[HSE06 hybrid DFT] SnWO4 (No. 13): calculated least direct gap = 3.16 eV; vs experiment: SnWO4 (β, P213): band gap 2.7 eV (approximate)
[r2SCAN+rVV10] LiSr4B3N6 (No. 229): net magnetic moment = 0.00 μB/atom
[r2SCAN+D4] β-Zn2(SeO3)Cl2: density = 3.72 g/cm³, energy above competing phases = 1 meV/atom; vs experiment: Zn2(SeO3)Cl2 (α, orthorhombic, Pccn): density 3.64 g/cm³ (X-ray density)
[r2SCAN+rVV10, from the optical spectrum] MgCuAl (No. 62): plasma energy of the free electrons = 5.93 eV
[r2SCAN meta-GGA] Li3Cu2P2 (No. 166): resistivity at 300 K of a square wire 8 nm wide in r2SCAN = 17.8 μΩ cm, product of density and phonon-limited resistivity at 300 K = 37.7 μΩ cm g/cm³
[r2SCAN, for the best-conducting or the mean polarisation] ScNiSi (No. 62): energy of the lowest plasmon for the best-conducting or the mean polarisation = 16.99 eV
[r2SCAN+rVV10] ordered Ga0.75Al0.25Sb (No. 121): calculated Kane energy of the transition across the least direct gap = 14.07 eV
[r2SCAN meta-GGA] Pb3V2O8 (C2/c): net magnetic moment = 0.00 μB/atom
[r2SCAN+rVV10] Sr4As2O (No. 139): density = 4.52 g/cm³, energy above competing phases = -44 meV/atom, cohesive energy = 4.27 eV/atom
[r2SCAN meta-GGA] NiRhP3S (No. 7): volume = 14.4 Å³/atom
[r2SCAN meta-GGA] Zn2SnGeN4 (Pc), temperature: 300: lattice thermal conductivity in its best direction at 300 K by the Boltzmann equation in r2SCAN = 47.16 W/(m K), mean lattice thermal conductivity with one isotope of each element at 300 K by the Boltzmann equation in r2SCAN = 45.79 W/(m K), share of the heat-carrying phonons' scattering that is by four-phonon collisions at 300 K by the Boltzmann equation in r2SCAN = 4 %, free path beyond which half of the heat is carried at 300 K by the Boltzmann equation in r2SCAN = 408.0 nm
[r2SCAN+rVV10] Ba2ScHO3 (No. 129): volume = 16.8 Å³/atom
[r2SCAN+rVV10] Zr2CSb2 (No. 164): density = 6.78 g/cm³, cohesive energy = 5.75 eV/atom, states at Fermi level = 0.293 per eV per atom
[optB86b-vdW] SbSI (No. 12): volume = 32.2 Å³/atom; vs experiment: SbSI (Pnma): volume 29.49 Å³/atom (diffraction)
[r2SCAN meta-GGA] CaNiGa2 (Cmcm): mean absorption of a small sphere in water from 700 to 1350 nm = 4.9 μm² per μm³, mean absorption of a small sphere in water from 400 to 700 nm = 24.2 μm² per μm³
[r2SCAN, harmonic] AgI (No. 225), element: Ag: lowest optical phonon at Γ (negative if imaginary) by r2SCAN = 58 cm⁻¹, highest phonon at Γ without the LO shift by r2SCAN = 58 cm⁻¹, lowest phonon among the waves that double the cell (negative if imaginary) by r2SCAN = 22 cm⁻¹, most imaginary phonon (negative, or 0 if there is none) by r2SCAN = 0 cm⁻¹, top of the phonon spectrum by r2SCAN = 104 cm⁻¹, mean phonon frequency by r2SCAN = 61 cm⁻¹; vs experiment: AgI (P63mc): highest zone-centre phonon 112 cm⁻¹ (nanostructure, Raman scattering)